Simulation summary

compound & space group & case & method & remark & result & measured \\
\hline
KAlTe$_{2}$ & I4/mcm, #140 & - & r2SCAN+rVV10 & without LO-TO splitting & top zone-centre optical mode 345 cm⁻¹ & - \\
Li$_{2}$HfN$_{2}$ & P$\bar{3}$m1, #164 & - & r2SCAN, of the electrons alone, at long wavelengths & - & refractive index n 2.540; refractive index anisotropy (Δn) 0.495 & - \\
Sb4Te2Se & R-3m & temperature: 300 & DFT (LDA) & - & intrinsic Seebeck coefficient S at 300 K (consensus of both scattering models) 10 μV/K & - \\
Ga$_{2}$Te$_{2}$Se & Cc, #9 & - & r2SCAN+rVV10 & - & ρ$_{calc}$ 5.36 g/cm3; energy relative to competing phases 9 meV atom⁻¹; crystal binding energy relative to isolated atoms 3.24 eV per atom & - \\
ZnMoN2 & P63/mmc & - & DFT-HSE06 & - & calculated min. direct gap 2.26 eV; ρ$_{calc}$ 8.05 g/cm3; energy relative to competing phases 13 meV atom⁻¹ & - \\
sodium azide (NaN$_{3}$) & I4/mcm, #140 & - & DFT-r2SCAN & - & ρ$_{calc}$ 2.17 g/cm3; energy relative to competing phases 21 meV atom⁻¹; crystal binding energy relative to isolated atoms 3.97 eV per atom & NaN3 (R-3m): density = 1.8475 g/cm³ (298 K) \\
PbAs$_{2}$O$_{6}$ & P$\bar{3}$1m, #162 & temperature: 300 & Boltzmann equation in PET-MAD, on a structure that the potential relaxed and DFT didn't & - & relative coherence contribution to the lattice thermal conductivity at 300 K (BTE, machine-learned potential) 4 %; Γ$_{4ph}$/Γ$_{total}$ of heat-carrying modes (300 K, BTE, ML potential) 5 %; Λ at κ$_{cum}$/κ$_{L}$ = 0.5 (MLP-based phonon BTE, 300 K) 14.5 nm & - \\
RhBeB & Pmn21 & - & DFT-r2SCAN & - & ΔH$_{f}$ -0.30 eV per atom & - \\
BiNbO4 & I41/a & - & DFT-HSE06 & - & calculated min. direct gap 4.24 eV & BiNbO4 (P-1): band gap = 3.36 eV (powder, diffuse reflectance) \\
Sr2PdZnSb2 & P-6m2 & - & a learned potential, harmonic, on a structure that the potential relaxed and DFT didn't & - & lowest zone-center optical phonon frequency (MLIP, imaginary shown as negative) -36 cm⁻¹; MLIP highest zone-center phonon frequency without the non-analytical correction 190 cm⁻¹; lowest vibrational wavenumber among modes that double the unit cell (machine-learned force field, negative when imaginary) -54 cm⁻¹; largest imaginary phonon frequency from a machine-learning potential (given as negative, 0 if none) -54 cm⁻¹; MLIP maximum phonon frequency 204 cm⁻¹ & - \\
Ca$_{2}$IrH$_{5}$ & I4mm, #107 & - & DFT-r2SCAN & - & calculated Kane parameter E$_{p}$ for the transition across the lowest direct bandgap 0.77 eV; calculated optical absorption edge minus bandgap 0.02 eV & - \\
zirconium silicon telluride (ZrSiTe) & P4/nmm, #129 & - & r2SCAN with spin-orbit coupling & - & electronic band gap (r2SCAN meta-GGA, SOC included) 0.00 eV; r2SCAN topological gap 0.00 eV & - \\
Sb$_{3}$O$_{4}$Cl & P2/c, #13 & - & the Bethe-Salpeter equation (on r2SCAN's bands) & - & total oscillator strength per unit volume of the lowest-energy bright exciton 0.14 per nm³; ΔE$_{ST}$ 259.6 meV; oscillator strength of the first bright exciton along its strongest polarization direction 0.4 per nm³; BSE binding energy of the lowest singlet exciton 0.384 eV; first bright exciton energy above S$_{1}$ 0.000 meV & - \\
Li2Si & R-3m & - & r2SCAN+rVV10 & - & volume 16.7 Å³ per atom & - \\
TaWB$_{3}$ & Cmcm, #63 & - & DFT-PBEsol & - & total magnetic moment per atom 0.00 μ_B/atom & - \\
Rb$_{2}$MgGeBr$_{6}$ & P2$_{1}$, #4 & - & at 0 K, r2SCAN+rVV10 & - & largest clamped electro-optic coefficient 37.95 pm/V; clamped n³r along the optimal direction 305.1 pm/V; max. n³r^S/ε (ε parallel to the field) 21.21 pm/V & - \\
KGa$_{2}$Al$_{2}$ & I4/mmm, #139 & - & DFT-r2SCAN & - & room-temperature resistivity 13.6 uOhm cm & - \\
caesium hexafluoroplatinate(IV) (Cs$_{2}$PtF$_{6}$) & P$\bar{3}$m1, #164 & - & r2SCAN+rVV10 & - & ρ$_{calc}$ 5.92 g/cm3; energy relative to competing phases -74 meV atom⁻¹; crystal binding energy relative to isolated atoms 3.89 eV per atom & - \\
MgGaCl$_{3}$ & R3m, #160 & - & at 0 K, r2SCAN+rVV10 & - & largest clamped electro-optic coefficient 16.22 pm/V; clamped n³r along the optimal direction 103.4 pm/V; max. n³r^S/ε (ε parallel to the field) 6.24 pm/V & - \\
KSnGeH & P3m1, #156 & - & G0W0@r2SCAN (with r2SCAN's spin-orbit coupling added) & - & calculated spin-orbit-corrected G0W0 minimum direct gap 1.06 eV; smallest vertical gap minus band gap by single-shot GW including spin-orbit effects 0.00 eV & - \\
B2 muriate of potash & Pm$\bar{3}$m, #221 & gap: G0W0 & the Bethe-Salpeter equation (on r2SCAN's bands) & - & BSE binding energy of the lowest singlet exciton 0.915 eV; first bright exciton energy above S$_{1}$ 0.000 meV; total oscillator strength per unit volume of the lowest-energy bright exciton 11.88 per nm³; ΔE$_{ST}$ 162.7 meV & KCl (Fm-3m): exciton binding energy = 0.9 eV (tightly bound (Frenkel) exciton) \\
Nb3Re & Immm & - & DFT-r2SCAN & - & ρ$_{calc}$ 11.34 g/cm3; crystal binding energy relative to isolated atoms 6.94 eV per atom; DOS at E$_{F}$ 0.571 per eV per atom & - \\
SrHI & P4/nmm & gap: HSE06, wavelength: 532, thickness: 500 & r2SCAN with independent particles and HSE06's gap & - & independent-particle electronic dielectric constant 3.85 & - \\
huntite-type HoGa$_{3}$(BO$_{3}$)$_{4}$ & - & - & DFT-r2SCAN & - & hydrostatic piezoelectric coefficient d$_{h}$ 0.0 pC/N; max. piezoelectric shear coefficient d$_{shear}$ 15.8 pC/N; max. thickness-shear k² 10.7 % & - \\
ThTcSi & P4/nmm, #129 & - & DFT-PBEsol & - & ΔH$_{f}$ -0.64 eV per atom & - \\
Na$_{2}$Mg$_{3}$Cl$_{8}$ & R$\bar{3}$m, #166 & - & DFT-r2SCAN & - & total magnetic moment per atom 0.00 μ_B/atom & - \\
K$_{2}$Al$_{2}$As$_{2}$O$_{7}$ & P6$_{3}$mc, #186 & - & the Bethe-Salpeter equation (on r2SCAN's bands, from G0W0's gap) & - & calculated excitation energy of the lowest bright exciton (using the G0W0 quasiparticle gap) 5.96 eV & - \\
barium lithium fluoride (LiBaF$_{3}$) & Pm$\bar{3}$m, #221 & - & HSE06, on the structure from r2SCAN, of the electrons alone & - & refractive index n (HSE06) 1.561; Δn (HSE06) 0.000 & refractive index = 1.544 (powder, at 589 nm, grain immersion) \\
PtSi$_{2}$P$_{2}$ & Cc, #9 & - & r2SCAN+rVV10 & - & total magnetic moment per atom 0.00 μ_B/atom & - \\
Sn$_{2}$SiO$_{4}$ & Cmcm, #63 & - & the Wannier-Mott model (on r2SCAN's masses and permittivity) & - & exciton binding energy in the hydrogenic Wannier model 0.296 eV; exciton Bohr radius (Wannier-Mott model) 5.5 Å & - \\
Na$_{4}$BaTe$_{2}$ & Pm, #6 & wavelength: 1550, thickness: 10 & r2SCAN+rVV10, for the best-conducting or the mean polarisation & - & energy of the first plasmon for the polarisation of highest conductivity or averaged over polarisations 1.49 eV & - \\
LiHo$_{2}$In & Fm$\bar{3}$m, #225 & - & PBEsol, quasi-harmonic to first order & - & PBEsol coefficient of linear thermal expansion (CLTE) at 300 K, averaged over the three axes 11.3 10⁻⁶/K; linear thermal expansivity α averaged from 300 K to 1000 K using the PBEsol functional 11.8 10⁻⁶/K; thermodynamic Gruneisen parameter γ$_{th}$ from PBEsol at T = 300 K 1.11 & - \\